compound	symmetry	case	method	remark	ionization potential [eV]	lab value
AlSb	F-43m	(110) facet, 13.1 Å slab	DFT-HSE06	-	5.3	ionisation energy 5.22 eV ((110) face)
ordered In0.8Ga0.2Sb	Cm	(010) facet, 7.0 Å slab	DFT-PBE	-	4.6	-
wurtzite AlN	P63mc	(10-10) surface, 5.4 Å film	DFT-PBE	-	5.7	AlN (P63mc): ionisation energy 9.5 eV (air-exposed epitaxial film, unchanged after sputter and anneal, synchrotron ARUPS)
BiSbSeTe2	-	free-standing 2D crystal	DFT-PBE	doubtful	5.7	-
O4PSb	P21/m	free-standing 2D crystal, 1 ML	PBE+D3(BJ)	-	6.7	-
ordered GaP0.5As0.5	C2/m	(100) facet, 19.7 Å slab	DFT-PBE	-	4.5	-
AsGa3Sb2	Imm2	(100) facet, 8.6 Å slab	DFT-PBE	-	4.7	-
rutile GeO2	-	(001) facet, 7.2 Å slab	DFT-PBE	-	7.0	-
InSb	Pa-3	(001) facet, 11.9 Å slab	DFT-PBE	-	4.3	InSb (F-43m): ionisation energy 4.77 eV (photothreshold)
AlGaI2P2Zn	-	free-standing 2D crystal	optB88-vdW	doubtful	5.4	-
MgO3Zn2	-	(010) slab, ≈15-Å-thick layer, film plane {110} in the underlying cubic frame	DFT (LDA)	-	6.5	-
ZrTiO4	Pmma	(100) surface, 9.7 Å film	r2SCAN0	-	8.1	-
ordered W0.5Mo0.5Te2	Pmmn	free-standing 2D crystal, 1 ML	HSE06@PBE	-	4.9	-
4H-Ge	P63/mmc	(0001) surface, 6.6 Å film, hydrogen-capped	DFT-PBEsol	-	4.6	-
MgO3Si	R3c	(11-20) facet, 7.3 Å slab	DFT-r2SCAN	-	6.9	-
Si2N2O	Cmc21	(110) surface, 4.7 Å film	PBE0	-	8.1	-
BeO2Zn	P3m1	(11-20) facet, 8.9 Å slab	rSCAN	-	6.3	-
AlGaMgO4	R3m	(11-20) facet, 7.9 Å slab	DFT (LDA)	-	6.0	-
As2GaIn2Sb	P3m1	(11-20) facet, 8.8 Å slab	HSEsol	-	5.3	-
ordered In0.5Ga0.5N	Pmc21	(010) facet, 5.9 Å slab	DFT-PBEsol	-	5.2	-
GeS2Sb2Te2	R3m	free-standing 2D crystal, 1 ML	DFT (LDA)	doubtful	5.4	-
ordered HgSe0.5Te0.5	R3m	(11-20) facet, 6.7 Å slab	DFT-PBEsol	-	5.1	-
diamond cubic Si	Fd-3m	(111) facet, H-terminated 12.6 Å slab	DFT-PBEsol	-	4.7	-
N2SiZn	R3m	(11-20) facet, 7.6 Å slab	DFT (LDA)	-	5.7	-